Calculations on ordered Sr<sub>0.75</sub>Ca<sub>0.25</sub>FeO<sub>3</sub> (No. 123) with r²SCAN+U yield a volume magnetization μ<sub>0M</sub> of 0.83 T and a spin polarization at E<sub>F</sub> of 99 %.

With r2SCAN, we obtain for Ca<sub>6</sub>MgSr<sub>3</sub> (No. 11) a DOS(E<sub>F</sub>) of 1.21 per eV per atom.

Calculations on CaHN (No. 62) with HSE06 yield a calculated direct band gap of 2.67 eV and a bandgap calculated with spin–orbit coupling (SOC) of 2.67 eV.

With r²SCAN+rVV10, we obtain for Se<sub>4</sub>Tl<sub>5</sub>U (No. 12) a size of the spin moment per uranium atom with spin-orbit interaction included of 2.22 Bohr magnetons.

With r²SCAN+rVV10, we obtain for MnTe<sub>6</sub>Tl<sub>2</sub>Zr<sub>2</sub> (No. 12) an average electron effective mass of 0.78 m_e.

With r²SCAN+rVV10, we obtain for C6H13CdNO9 (P21) a ratio of bulk modulus to shear modulus of 2.86, a longitudinal acoustic velocity of 4.30 km/s, a S-wave velocity V<sub>S</sub> of 2.10 km/s, a Debye velocity of 2.36 km/s, a Debye temperature (Θ<sub>D</sub>) of 342 K and a κ<sub>ph</sub>,min of 1.1 W/m-K.

Calculations on B<sub>2</sub>Ir<sub>3</sub>Mg (No. 191) with r2SCAN yield a wavelength at the reflectance minimum of 730 nm and a dip reflectivity R<sub>dip</sub> of 37 %.

Calculations on CuGa<sub>2</sub>Lu (No. 63) with r2SCAN yield a colour parameter L* of 81, a CIELAB a* of -3, a CIELAB b* of 5 and a chroma (C*<sub>ab</sub>) of 6.

With r²SCAN+U, we obtain for Sr2CoO3Cl (P21/m) a second-order elastic constant C<sub>44</sub> of 41.9 GPa, a second-order elastic constant C<sub>55</sub> of 42.5 GPa, a second-order elastic constant C<sub>66</sub> of 75.2 GPa, a second-order elastic constant C<sub>15</sub> of -4.4 GPa, a second-order elastic constant C<sub>25</sub> of 0.7 GPa and a second-order elastic constant C<sub>35</sub> of 0.1 GPa.

With r2SCAN, we obtain for Pd3AuSb6Te2 (R-3) an ε′(633 nm) of -0.73 and an imaginary part of the dielectric constant at a wavelength of 633 nm of 31.

Calculations on Cu3RhF8 (C222) with r2SCAN yield a closest Cu–F contact distance of 1.91 angstrom and a closest Rh–F contact distance of 1.97 angstrom.

Calculations on orthorhombic MgO<sub>6</sub>Pb<sub>2</sub>W with r2SCAN yield a closest W–O contact distance of 1.81 angstrom, a closest Mg–O contact distance of 2.07 angstrom and a closest Pb–O contact distance of 2.41 angstrom.

Calculations on PdSeY<sub>2</sub> (No. 63) with r2SCAN yield a ρ × λ (worst axis) of 49.4 ×10⁻¹⁶ Ω m².

With r²SCAN+rVV10, we obtain for CrS<sub>6</sub>V<sub>2</sub> (No. 13) a hydrostatic pressure coefficient of the energy gap of -52.5 meV/GPa, a calculated band gap volume deformation potential of 1.67 eV, a d(log moment)/d(log volume) of 0.48 and a bulk modulus (K) of 31.9 GPa.

With HSE06, we obtain for Br<sub>10</sub>La<sub>6</sub>Tc (No. 2) a calculated direct band gap of 0.93 eV.

With HSE06, we obtain for alpha-ZrNCl (Pmmn) a calculated VBM–CBM gap of 2.91 eV. In experiments on ZrNCl (R-3m), the band gap is 2.5 eV.

Calculations on B<sub>4</sub>Bi<sub>2</sub>CaO<sub>10</sub> (No. 2) with r2SCAN yield a second-order elastic constant C<sub>11</sub> of 152 GPa, a second-order elastic constant C<sub>12</sub> of 36.1 GPa, a second-order elastic constant C<sub>13</sub> of 47.6 GPa, a second-order elastic constant C<sub>22</sub> of 82.4 GPa, a second-order elastic constant C<sub>23</sub> of 39.0 GPa and a second-order elastic constant C<sub>33</sub> of 143 GPa.

With r²SCAN+rVV10, we obtain for C<sub>6</sub>H<sub>18</sub>N<sub>2</sub>O<sub>6</sub>P<sub>2</sub> (No. 14) a Bader partial charge averaged over C sites of 0.06 e, a Bader partial charge averaged over H sites of 0.20 e, a Bader partial charge averaged over P sites of 3.68 e, a Bader partial charge averaged over O sites of -1.52 e and a Bader partial charge averaged over N sites of -1.10 e.

Calculations on MgPtTeO6 (P42nm) with r2SCAN yield a Mg-site V<sub>zz</sub> of 0.49 ×10²¹ V/m², an asymmetry parameter of the electric field gradient at Mg of 0.97, a Mg quadrupolar coupling magnitude of 2.37 MHz, a highest Mg NQR frequency of 0.631 MHz, a Te-site V<sub>zz</sub> of -2.74 ×10²¹ V/m² and an asymmetry parameter of the electric field gradient at Te of 0.60.

Calculations on GeMnO<sub>6</sub>Sn (No. 102) with r²SCAN+U yield a mean Mn spin magnetic moment including the spin polarization it induces of 3 Bohr magnetons.

Calculations on N<sub>6</sub>Sc<sub>5</sub>Zr (No. 12) with r2SCAN yield a second-order elastic constant C<sub>44</sub> of 170 GPa, a second-order elastic constant C<sub>55</sub> of 170 GPa, a second-order elastic constant C<sub>66</sub> of 173 GPa, a second-order elastic constant C<sub>15</sub> of 5.7 GPa, a second-order elastic constant C<sub>25</sub> of -5.1 GPa and a second-order elastic constant C<sub>35</sub> of 0.6 GPa.

With r²SCAN+U, we obtain for La<sub>2</sub>MnO<sub>6</sub> (No. 15) an average electron effective mass of 9.40 m_e.

With r2SCAN, we obtain for Ru<sub>2</sub>Sc<sub>3</sub>Si<sub>4</sub> (No. 12) a DOS(E<sub>F</sub>) of 0.48 per eV per atom.

Calculations on Y2RhIr (Fm-3m) with r2SCAN yield an ε′(633 nm) of -8.1 and an imaginary part of the dielectric constant at a wavelength of 633 nm of 10.

Calculations on Sn<sub>3</sub>Ta<sub>13</sub> (No. 38) with r2SCAN yield a formation energy from the elements of 0.00 eV atom⁻¹.

Calculations on Nb<sub>2</sub>Pd<sub>9</sub>Sb (No. 123) with r2SCAN yield a plasma frequency of 2.55 eV, a √⟨v_F²⟩ of 2.90 ×10⁵ m/s, a bulk resistivity × electron mean free path of 25.4 ×10⁻¹⁶ Ω m², a lowest plasma frequency ω<sub>p</sub> of 1.83 eV, a maximum Drude plasma frequency of 2.84 eV and a resistivity × MFP along the best axis of 20.7 ×10⁻¹⁶ Ω m².

With r²SCAN+rVV10, we obtain for C<sub>4</sub>H<sub>4</sub>Li<sub>2</sub>O<sub>6</sub> (No. 14) a m<sub>e</sub>*[100] of 2.3 m_e, an electron mass parallel to the c-axis of 13 m_e and an electron mass parallel to the b-axis of 16 m_e.

With r²SCAN+rVV10, we obtain for AgLa<sub>2</sub>PdSb<sub>4</sub> (No. 115) a mean imaginary part of the interband dielectric function from 800 to 2500 nm of 25.

With r²SCAN+rVV10, we obtain for the 121Sb Mössbauer spectrum of Cu<sub>2</sub>O<sub>4</sub>Sb<sub>2</sub>Se<sub>2</sub>Y (No. 139) a δ<sub>IS</sub> (Sb, rel. to InSb) of -5.89 mm/s, an eQV_zz(Sb) of 7.89 mm/s, a Sb-site V<sub>zz</sub> of -18.0 ×10²¹ V/m² and an asymmetry parameter of the electric field gradient at Sb of 0.00.

Calculations on O<sub>9</sub>Sc<sub>2</sub>Sr<sub>3</sub>Te (No. 164) with r2SCAN yield a Sc-site V<sub>zz</sub> of 0.089 ×10²¹ V/m², an asymmetry parameter of the electric field gradient at Sc of 0.00, a Sc quadrupolar coupling magnitude of 0.474 MHz, a highest Sc NQR frequency of 0.102 MHz, a Te-site V<sub>zz</sub> of 0.184 ×10²¹ V/m² and an asymmetry parameter of the electric field gradient at Te of 0.00.

With r2SCAN, we obtain for Ba<sub>2</sub>CuPd<sub>3</sub> (No. 166) a ρ × λ (worst axis) of 21.4 ×10⁻¹⁶ Ω m².

Calculations on Sr4RhO6 (R-3c) with r2SCAN yield a second-order elastic constant C<sub>11</sub> of 163 GPa, a second-order elastic constant C<sub>12</sub> of 73.1 GPa, a second-order elastic constant C<sub>13</sub> of 64.3 GPa, a second-order elastic constant C<sub>33</sub> of 220 GPa, a second-order elastic constant C<sub>44</sub> of 60.6 GPa and a second-order elastic constant C<sub>14</sub> of 4.3 GPa.